DFT-r2SCAN gives TiO2-II (Pbcn) a compression modulus of 229 GPa. In experiments on it, the bulk modulus is 206 GPa (quasi-hydrostatic compression in a laser-heated diamond anvil cell). DFT-r2SCAN gives orthorhombic lithium metathiogermanate (Cmc2₁, orthorhombic) a calculated density of 2.47 g/cc, an energy relative to the most stable decomposition products of -20 meV/atom and a cohesive energy Ec of 3.68 eV per atom. r2SCAN, for the best-conducting or the mean polarisation predicts that rhombohedral GeSb₃Te₆ (R3, rhombohedral) (remark: above a zero of ε1 at 0.50 eV that is too damped to count) has a lowest plasmon energy for the most conductive or the average polarisation of 16.14 eV. DFT-r2SCAN gives monoclinic VB₃ (C2/m, monoclinic) a volume per atom of 7.7 Å3/atom. r2SCAN, from the Fermi surface gives rhombohedral Mg₂SrLi₂ (R3̄m, rhombohedral) a mean free-carrier plasma frequency ωpl of 4.45 eV. BEEF-vdW against the same mixture relaxed again predicts that VCoSb (F-43m) (compare: mixture) has a BEEF-vdW energy relative to the mixture of competing phases of 68 meV/atom. r2SCAN+rVV10 predicts that monoclinic Tl₄GeS₄ (Cc, monoclinic) has a calculated lowest direct bandgap of 2.10 eV. DFT-r2SCAN gives the (112) surface of Pt4Si (P4/nmm) a workfunction of 5.43 eV. DFT-r2SCAN gives rhombohedral LAO (R3̄c, rhombohedral) a r2SCAN-BTE κl ∥ a at 300 K of 9.01 W/mK, a b-axis lattice thermal conductivity at 300 K from the Boltzmann transport equation with r2SCAN of 9.01 W/mK, a c-axis κ_lat at 300 K from first-principles Boltzmann transport (r²SCAN) of 11.26 W/mK, a κ-weighted median phonon MFP (r2SCAN, BTE, 300 K) of 4.1 nm, a lattice contribution to the thermal conductivity at 300 K (directional average, single isotope per element, r2SCAN + BTE) of 9.77 W/mK and a Γ_4ph/Γ_total of heat-carrying phonons at 300 K (r2SCAN, BTE) of 10.7 %. Experiment gives it a thermal conductivity of 0.32 W/(cm K) (single crystal, substrate at superconducting YBCO bolometer operating temperature) and a thermal conductivity of 9 W/(m K) (295 K). DFT-r2SCAN predicts that Zn2MnPd2O8 (C2/m) has a formation energy of -1.18 eV per atom. r2SCAN, harmonic gives tetragonal BeCd₂CaO₄ (I4̄2m, tetragonal) a lowest zone-centre optical mode frequency calculated with r2SCAN (negative if imaginary) of 111 cm⁻¹, a highest zone-centre mode frequency from r²SCAN, neglecting LO–TO splitting of 628 cm⁻¹, a lowest r2SCAN phonon frequency at zone-boundary points q = G/2 (negative if imaginary) of -26 cm⁻¹, a r2SCAN imaginary soft-mode frequency (most negative value, 0 if none) of -26 cm⁻¹ and a phonon cutoff frequency from r2SCAN of 730 cm⁻¹. DFT-HSE06 predicts that tetragonal AuZn₂BO₄ (I4̄2m, tetragonal) has a formation energy of -1.36 eV per atom. DFT-r2SCAN predicts that stannite CdCu₂SiTe₄ (I4̄2m, tetragonal) has a c-axis κ_lat at 300 K from first-principles Boltzmann transport (r²SCAN) of 4.12 W/mK. DFT-r2SCAN gives MnAu (P4/mmm) a spin polarization P of the electric current (P < 0 for minority spin) of 0.00 %, a smallest unscreened plasma frequency for any polarisation direction of 5.75 eV, a largest principal value of the plasma frequency tensor of 6.25 eV, a product of bulk resistivity and electron mean free path of 11.5 10⁻¹⁶ Ω m², a resistivity times electron mean free path along the axis where the product is smallest of 10.3 10⁻¹⁶ Ω m² and a ρλ along the worst axis of 12.2 10⁻¹⁶ Ω m². DFT-r2SCAN predicts that the (011̄5) rhombohedral Ti₅Al₂N₃ surface (R3̄m, rhombohedral) has a γ_surf of 1.98 J/m2. DFT-r2SCAN predicts that orthorhombic CrWV₄ (Cmmm, orthorhombic) has a calculated density of 8.95 g/cc, an energy relative to the most stable decomposition products of 35 meV/atom, a cohesive energy Ec of 5.02 eV per atom and a D(EF) of 0.89 per eV per atom.